Simulation summary

With r²SCAN, we obtain for wurtzite gallium(III) arsenide a VRH shear modulus G of 46.40 GPa, a Hill Young's modulus EH of 115.1 GPa and an energy difference ΔE with respect to the zincblende phase of 12.17 meV atom⁻¹. Measurements on GaAs (F-43m) find a shear modulus of 47 GPa (polycrystal, 298 K) and a Young's modulus of 119 GPa (single crystal).

Calculations on tetragonal Ca2BiTaO6 (No. 87) (at 8 GPa) with HSE06@PBE yield a computed minimum vertical band gap of 3.445 eV.

Calculations on Pb2SnTiO6 (P4mm) (-3% biaxial strain in the (001) plane) with PBEsol yield an atomic volume of 14 Å3/atom.

With r²SCAN, we obtain for orthorhombic K2AgTaS4 (No. 70) a formation energy per atom of -1.2 eV atom⁻¹.

With MACE-MPA-0 (machine-learned potential), we obtain for rock-salt HfC (Fm-3m) (-1.5% biaxial strain in the (110) plane) (remark: without LO-TO splitting) a highest optical phonon frequency at Γ of 432 cm⁻¹.

Calculations on B2 TiZn (Pm-3m) (started as CsCl type) with r²SCAN yield an atomic volume of 15 Å3/atom.

Calculations on rhombohedral MnNiSe2 (No. 166) with MACE-MPA-0 (machine-learned potential) yield a formation energy per atom of -0.2 eV atom⁻¹.

Calculations on MnFePdPt (Pmm2) with WC (remark: not the ground state) yield a magnetic moment per atom of 1.8 μ_B/atom.

Calculations on tetragonal Hf3TiO8 (No. 121) with CHGNet 0.3.0 (machine-learned potential) yield an atomic volume of 11 Å3/atom.

Calculations on tetragonal CsPtGe3 (No. 107) with PET-OMat-S (machine-learned potential) yield an atomic volume of 24 Å3/atom.

Calculations on LiF (Pm-3m) (at 6 GPa) with LAK yield an atomic volume of 7 Å3/atom. In experiments on LiF (Fm-3m) at ambient pressure, the volume is 8.17 Å³/atom (diffraction).

With LAK, we obtain for rhombohedral GaN (gallium(III) nitride) (No. 166) an atomic volume of 12 Å3/atom. Measurements on GaN (P63mc) find a volume of 11.52 Å³/atom (diffraction).